First-principles data

At the r2SCAN0 level, tetragonal zirconium diselenide (ZrSe2) (space group P4_2/nmc) shows a calculated band gap Eg of 1.9 eV. As measured, ZrSe2 (P-3m1) has a band gap of 1.18 eV.
At the HSE06 level, B4 magnesium oxide (+1.5% biaxial strain in the (11-20) plane) shows a calculated band gap Eg of 5.1 eV. Measurements on unstrained MgO (rock salt, Fm-3m) find a band gap of 7.7 eV.
At the PBE level, pyrite-type CdS2 (space group Pa-3) shows a calculated band gap Eg of 1.1 eV.
At the LDA level, triclinic SnSeS (space group P1) (+0.5% biaxial strain in the (001) plane) shows a calculated band gap Eg of 0.4 eV. In the lab, SnSeS (alloy, P-3m1) shows a band gap of 1.59 eV (nanostructure, diffuse reflectance).
At the r2SCAN+rVV10 level, trigonal ZrWSe2Te2 (space group P3m1) shows a calculated band gap Eg of 0.0 eV.
At the PBEsol level, cubic Ba2ZrNbO6 (space group Fm-3m) shows a calculated band gap Eg of 0.0 eV.
According to WC, HfMnCo (space group Imma) (remark: not the ground state) has a calculated band gap Eg of 0.0 eV.
At the PBE level, rhombohedral Rh3Ge2Se2 (space group R-3m) shows a calculated band gap Eg of 0.0 eV.
At the PBEsol level, orthorhombic IrCo5 (space group Cmmm) (-3% uniaxial strain along [100], other dimensions held) shows a calculated band gap Eg of 0.0 eV.
At the optB88-vdW level, orthorhombic LaIn2 (space group Imma) shows a calculated band gap Eg of 0.0 eV.
At the HSE06@PBE level, CdZnGa4O8 (space group C2/m) (+1% biaxial strain in the (001) plane, other dimensions held) shows a calculated band gap Eg of 2.2 eV.
According to GW (G0W0@PBE), 2H-silicon carbide (+2% biaxial strain in the (0001) plane, other dimensions held) has a calculated band gap Eg of 3.3 eV. As measured, unstrained SiC (2H, P63mc) has a band gap of 3.3 eV (298 K, indirect, approximate).
According to rev-vdW-DF2, a nanosheet of NbW2S5Se (+3% uniaxial strain along a shortest lattice vector) has a calculated band gap Eg of 0.0 eV.
According to HSE06@PBE, tetragonal Au2ZnSiS4 (space group I-42m) (at 6 GPa) has a calculated band gap Eg of 1.5 eV.
According to PBE, orthorhombic PtCo2Si6 (space group Immm) has a calculated band gap Eg of 0.0 eV.
According to HSEsol, tetragonal Na2SrGeI6 (space group P4/mmm) (at 1.5 GPa) has a calculated band gap Eg of 1.5 eV.
At the HSE06@PBE level, hexagonal lithium niobite (LiNbO2) (space group P6_3/mmc) shows a calculated band gap Eg of 2.4 eV.
According to HSE06, a nanosheet of PTeBiSe2 has a calculated band gap Eg of 0.5 eV.
At the rev-vdW-DF2 level, a nanosheet of GeSb2S4 (remark: doubtful: the gap is so narrow that the bands may be crossed or inverted) shows a calculated band gap Eg of 0.1 eV.
According to r2SCANh, PbCaZr2O6 (space group P4/mmm) has a calculated band gap Eg of 4.0 eV.
According to PBEsol, TaNbO5 (space group I4mm) has a calculated band gap Eg of 1.3 eV.
At the GW (G0W0@PBE) level, cubic cesium lead bromide (space group Pm-3m) shows a calculated band gap Eg of 2.4 eV.
According to PBE+D3(BJ), chalcostibite copper antimony disulfide has a calculated band gap Eg of 0.7 eV. Measurements on CuSbS2 (Pnma) find a band gap of 1.5 eV (approximate).
According to rSCAN, In2GeSiO7 (space group Cm) has a calculated band gap Eg of 3.1 eV.